DFT results

According to LDA, Bi2Sb4Te9 (C2/m) has a calculated band gap of 0.0 eV.
According to PBE, PtTaAs2Br2 (Pm) has a calculated band gap of 0.0 eV.
According to HSE06, a (1 0 0) slab of hafnium titanate (HfTiO4) (I-4m2) (3.9 Å film) has a calculated band gap of 5.5 eV. When HfTiO4 (orthorhombic, Pbcn) is measured, the optical gap is 3.42 eV (nanostructure, nanocrystalline sputtered film, allowed indirect transition, optical transmission).
According to PBEsol, Ba2RbCsI6 (Pmn21) has a calculated band gap of 3.6 eV.
According to PBEsol, rock-salt silver chloride(1 1 0) surface (9.6 Å film) has a calculated band gap of 0.8 eV. Measurements on bulk AgCl (Fm-3m) find a band gap of 3.0 eV.
According to PBE, a (1 0 0) slab of lanthanum aluminate (LaAlO3) (I4/mcm) (5.4 Å film) has a calculated band gap of 3.6 eV. In the lab, bulk LaAlO3 (R-3c) shows a band gap of 5.6 eV (single crystal, optical measurement).
At the rev-vdW-DF2 level, a (0 0 1) slab of platinum digermanide (PtGe2) (Pnnm) (7.3 Å film) shows a calculated band gap of 0.0 eV. As measured, bulk PtGe2 (Pnnm) has a band gap of 0 eV (metallic, no gap).
According to LDA, Sn2IrCuIn2 (R-3m) has a calculated band gap of 0.0 eV.
According to HSE06@PBE, MgZnO2 (P3m1) has a calculated band gap of 3.6 eV. Measurements on Mg0.5Zn0.5O (alloy) find a band gap of 4.5 eV (film, metastable solid solution).
According to HSE06@PBE, an isolated sheet of antimony trisulfide (Sb2S3) (C2/m) (1 layer) has a calculated band gap of 1.9 eV. As measured, bulk Sb2S3 (Pnma) has a band gap of 1.62 eV.
At the r2SCAN level, NiIrSi2 (Pmn21) shows a calculated band gap of 0.0 eV.
At the HSE06@PBE level, Al2InAs3(11-20) surface (P3m1) (6.2 Å film) shows a calculated band gap of 1.1 eV.